crystal & symmetry & case & functional & remark & result & observed \\
\hline
2H-WTe2 & - & - & rVV10 & - & highest phonon frequency at q = 0 for the cell used in the calculation 230.6 cm⁻¹ & - \\
Mn1 W3 & Cmmm, no. 65 & - & vdW-DF-cx & - & calculated band gap 0.00 eV & - \\
Ge1 Mn1 Rh1 Ti1 & F-43m, no. 216 & (001)-plane biaxial strain: +1.6%, cell clamped out of plane & PBEsol+DMFT & - & largest long-lived d-shell local moment in the paramagnetic state 0.132 μ_B; maximum equal-time d-shell moment 1.841 μ_B & - \\
ordered In0.75Ga0.25Sb & P-4m2, no. 115 & - & vdW-DF2 & without LO-TO splitting & highest phonon wavenumber at q = 0 (without LO–TO splitting) 172 cm⁻¹ & - \\
Ge1 Li2 & Cmcm, no. 63 & - & HSE06 & - & lowest q = 0 optical phonon frequency ν_opt (minus sign if imaginary) -57.46 cm⁻¹ & - \\
Co1 Ir1 La1 Ti2 & Cmcm, no. 63 & - & MACE-MPA-0 (machine-learned potential) & - & ΔH_f -0.53 eV/atom & - \\
Zr6MoSn & Pm-3 & - & HSE06 & without LO-TO splitting & highest phonon wavenumber at q = 0 (without LO–TO splitting) 199 cm⁻¹ & - \\
Br1 Ca3 Cl1 S2 & Cm, no. 8 & - & PBEsol & - & Θ_D (elastic) 296.3 K & - \\
Ni3 Ru1 Si8 & Pm-3m, no. 221 & - & HSE06 & - & calculated band gap 0.00 eV & - \\
Ca2 F1 N2 & C2/c, no. 15 & (001) plane strained biaxially by -1% & r2SCAN-L & - & N(E) within ~0.2 eV of E_F 0.290 states/eV per atom & - \\
Hg1 S1 Se1 Zn1 & P3m1, no. 156 & (0001) plane strained biaxially by +1% & optPBE-vdW & - & V/N 25.8 A^3/atom & - \\
Hf1 V1 W2 & Cmmm, no. 65 & - & PBEsol & - & N(E) within ~0.2 eV of E_F 0.985 states/eV per atom; mean Fermi velocity ⟨v_F⟩ 4.131 10⁵ m/s; Hill shear modulus 74.76 GPa; Young's modulus (Voigt–Reuss–Hill average) 201.5 GPa; isotropically averaged Drude plasma energy 6.381 eV; direction-averaged ρλ 6.885 10⁻¹⁶ Ω m² & - \\
Cu2 Sc1 Te4 Y1 & P2/m, no. 10 & - & r²SCAN & - & m_h* (harmonic average over directions) 0.323 m_e & - \\
Ga1 O4 Ta1 & F-43m, no. 216 & - & HSE06 & - & calculated band gap 6.39 eV & Ga1 O4 Ta1 (P2/c): band gap 4.61 eV (powder, diffuse reflectance) \\
ordered Zr2In0.5Al0.5 & P-6m2, no. 187 & - & PBEsol & - & N(E) within ~0.2 eV of E_F 1.005 states/eV per atom; Hill shear modulus 52.80 GPa; Young's modulus (Voigt–Reuss–Hill average) 136.4 GPa; second-order elastic constant C11 183.6 GPa; second-order elastic constant C12 97.85 GPa; second-order elastic constant C13 53.86 GPa & - \\
Al2 Si1 Sn1 Sr1 & P3m1, no. 156 & - & PBEsol & - & second-order elastic constant C33 83.83 GPa; second-order elastic constant C44 14.99 GPa; isotropically averaged Drude plasma energy 2.606 eV; ħω_p,ab 3.036 eV; unscreened plasma frequency along c 1.388 eV; direction-averaged ρλ 41.66 10⁻¹⁶ Ω m² & - \\